Computed values

Calculations on NaAg4Cl5 (I4/mmm) with HISS+SOC yield a V/N of 21.8 Å³/atom.

In the lab, unstrained MoP2 (orthorhombic Cmc21) shows a band gap of 0 eV (metallic, no gap). Calculations on MoP2 (Cmc21) (-1.5% uniaxial strain along [100], other dimensions held) with HSE06 yield a theoretical E<sub>g</sub> of 0.00 eV.

Calculations on Cs<sub>2</sub>AcLaS<sub>4</sub> (P2/m) with PBEsol (remark: doubtful) yield a direction-averaged hole mass m<sub>h</sub> (harmonic mean) of 1.722 m_0.

With AFQMC, we obtain for zinc-blende SnSi a V/N of 26.6 Å³/atom.